First-principles data

Boltzmann equation in r2SCAN+rVV10 run on ordered MgSnAs0.5P1.5 (C2) finished: proportion of κ_lat due to interband phonon tunnelling at 300 K (r2SCAN with vdW interactions) = 1.00 %, max/min LTC anisotropy at 300 K (DFT-r2SCAN + BTE) = 1.26, lowest directional κL at 300 K (r2SCAN, phonon BTE) = 12.76 W/m·K, mean relative phonon linewidth at 300 K (dispersion-corrected r2SCAN) = 0.8 %, average lattice thermal conductivity at 300 K from the Boltzmann transport equation with r2SCAN = 14.25 W/m·K
Boltzmann equation in r2SCAN+rVV10 run on Sr4Dy4AgCu2AuTe6Se6 (Pm) finished: proportion of κ_lat due to interband phonon tunnelling at 300 K (r2SCAN with vdW interactions) = 33 %, max/min LTC anisotropy at 300 K (DFT-r2SCAN + BTE) = 2.49, lowest directional κL at 300 K (r2SCAN, phonon BTE) = 0.39 W/m·K, mean relative phonon linewidth at 300 K (dispersion-corrected r2SCAN) = 5.1 %, average lattice thermal conductivity at 300 K from the Boltzmann transport equation with r2SCAN = 0.64 W/m·K
Boltzmann equation in r2SCAN+rVV10 run on Cs3Rb6Tl3Re12Te29Se (R3) finished: proportion of κ_lat due to interband phonon tunnelling at 300 K (r2SCAN with vdW interactions) = 58 %, lowest directional κL at 300 K (r2SCAN, phonon BTE) = 0.18 W/m·K, mean relative phonon linewidth at 300 K (dispersion-corrected r2SCAN) = 4.4 %
Boltzmann equation in r2SCAN+rVV10 run on Ba2ZnBi2 (Ibam) finished: proportion of κ_lat due to interband phonon tunnelling at 300 K (r2SCAN with vdW interactions) = 6.00 %, max/min LTC anisotropy at 300 K (DFT-r2SCAN + BTE) = 1.44, lowest directional κL at 300 K (r2SCAN, phonon BTE) = 1.08 W/m·K, mean relative phonon linewidth at 300 K (dispersion-corrected r2SCAN) = 1.9 %, average lattice thermal conductivity at 300 K from the Boltzmann transport equation with r2SCAN = 1.34 W/m·K
Boltzmann equation in r2SCAN+rVV10 run on ordered CsIn0.5Ga0.5Te2 (I-42m) finished: proportion of κ_lat due to interband phonon tunnelling at 300 K (r2SCAN with vdW interactions) = 6.00 %, max/min LTC anisotropy at 300 K (DFT-r2SCAN + BTE) = 2.60, lowest directional κL at 300 K (r2SCAN, phonon BTE) = 0.80 W/m·K, mean relative phonon linewidth at 300 K (dispersion-corrected r2SCAN) = 2.1 %, average lattice thermal conductivity at 300 K from the Boltzmann transport equation with r2SCAN = 1.22 W/m·K
Boltzmann equation in r2SCAN+rVV10 run on BaSe3 (P-421m) finished: proportion of κ_lat due to interband phonon tunnelling at 300 K (r2SCAN with vdW interactions) = 7.00 %, max/min LTC anisotropy at 300 K (DFT-r2SCAN + BTE) = 1.05, lowest directional κL at 300 K (r2SCAN, phonon BTE) = 1.28 W/m·K, mean relative phonon linewidth at 300 K (dispersion-corrected r2SCAN) = 2.9 %, average lattice thermal conductivity at 300 K from the Boltzmann transport equation with r2SCAN = 1.33 W/m·K [experiment: thermal conductivity = 1.07 W/(m K) (polycrystal, 295 K, total thermal conductivity of a semiconductor)]